Calculated properties

W₅Te₈ (C2/m, #12); MACE-MPA-0 (machine-learned potential); lowest Γ-point phonon frequency excluding acoustic modes (imaginary reported as negative) -29.93 cm^-1
Sc₆CrIr₅ (Immm, #71), at 6 GPa; BLYP; magnetization M 0.24 μB/atom
LiRhSe2 (P-3m1); r2SCAN+rVV10; ΔHf -0.86 eV atom⁻¹
RbFeF₆ (R3̄m, #166); PBEsol; bulk modulus 16 GPa
CsBe4As3 (P4/mmm); HSE06; calculated band gap Eg 1.13 eV
Ga₃B₅N₆Sb₂ (Pm, #6), at 7.5 GPa; r²SCAN; electronic DOS in a window of about ±0.4 eV centered on the Fermi energy 0.125 states/eV per atom
rock-salt NbC (Fm-3m); BLYP; cell volume per atom 11.8 Å³/atom [experimental value: volume 11.16 Å³/atom (diffraction)]
Cs₂PdF₃I (Amm2, #38); LDA (remark: doubtful: it includes the strain energy of another functional's geometry); ΔHf -2.04 eV atom⁻¹
Sc₂S (P6₃mc, #186), at 1 GPa; MS0; electronic DOS in a window of about ±0.2 eV centered on the Fermi energy 0.902 states/eV per atom
TiNbCo5Al (Pmm2); r²SCAN (remark: doubtful: the cells may be in different spin or electronic states, so their differences needn't come from the stated change); electronic DOS in a window of about ±0.2 eV centered on the Fermi energy 0.728 states/eV per atom
AlB₄NP₄ (R3m, #160); r²SCAN; ρ 2.882 g/cm3; mean nearest-neighbour (NN) spacing 1.901 Å; minimum first-shell distance around P 1.937 Å; maximum first-shell P–neighbour separation r_max 1.975 Å
KInCl₃ (R3̄, #148); SCAN; cell volume per atom 30.7 Å³/atom
CaPt₂AlSn (P4/nmm, #129); PET-MAD-S 1.6 (machine-learned potential); c44 20.08 GPa; ν_VRH 0.431; longitudinal acoustic velocity (polycrystalline average) 3.186 km s⁻¹; aggregate shear-wave velocity VS 1.108 km s⁻¹; Debye temperature from elastic constants 137.0 K
In₅AlN₄P₂ (P3m1, #156); WC; electronic DOS in a window of about ±0.4 eV centered on the Fermi energy 0.094 states/eV per atom
In₂Ga₃As₂Sb₃ (R3m, #160), +1.6% biaxial strain in the (0001) plane; GAM; cell volume per atom 32.3 Å³/atom
K₂AuCuSe₂ (C2/m, #12); HSE06; calculated band gap Eg 2.22 eV
VFeRhPt (Pmmm, #47); MACE-MPA-0 (machine-learned potential) (remark: without LO-TO splitting); highest-frequency Γ mode without LO–TO splitting 216 cm^-1
C₅H₈Te₃ (C2/c, #15), at 2 GPa; r2SCAN+D3(BJ); CBM effective mass 0.65 m0
La₃Co₂Sn₇ (Cmmm, #65); TM (remark: doubtful: it includes the strain energy of another functional's geometry); ΔHf -0.71 eV atom⁻¹
Ti₂PdNi₃Al₂ (P3m1, #156), +2% uniaxial strain along [1-100]; r²SCAN; electronic DOS in a window of about ±0.2 eV centered on the Fermi energy 0.671 states/eV per atom; E(ε) − E(0) 3.331 meV per atom; stress along the uniaxial loading direction (positive for tension) 3.876 GPa
Y₅CoAg₄ (P4/mmm, #123); PET-OMat-S (machine-learned potential); polycrystalline shear modulus in the Voigt-Reuss-Hill approximation 25.94 GPa; polycrystalline Young's modulus (Hill) 68.99 GPa; c11 92.70 GPa; c12 49.69 GPa; c13 56.86 GPa; c33 97.08 GPa
Cr₃WB₄ (Pc, #7), +1.2% biaxial strain in the (001) plane; PET-OMAD-S (machine-learned potential); E(ε) − E(0) 4.387 meV per atom; avg. in-plane stress (+ = tension) 6.531 GPa
CaIrInSn (Cmc21), at 2 GPa; LDA; electronic DOS in a window of about ±0.2 eV centered on the Fermi energy 0.454 states/eV per atom
Co2NiAl (P4/mmm); PBEsol; cell volume per atom 11.0 Å³/atom